Computed values

Ca₃SiO in Imma, +1% uniaxial strain along [010]
functional: SOGGA
volume: 20 Å³ per atom
measured: unstrained Ca3SiO (Pnma): volume = 20.98 Å³/atom (diffraction)

Mn₂Ni₂Al₇ in C2/m
functional: BEEF-vdW
remark: doubtful: the cells may be in different spin or electronic states, so their differences needn't come from the stated change
volume: 14 Å³ per atom

La₂Cd₂Ge in Cmcm, -1.5% uniaxial strain along [100]
functional: GGA-PBEsol
volume: 27 Å³ per atom

FeNi3 in I4/mmm
functional: SevenNet-l3i5 (machine-learned potential)
volume: 11 Å³ per atom
measured: FeNi3 (Pm-3m): volume = 11.14 Å³/atom (diffraction)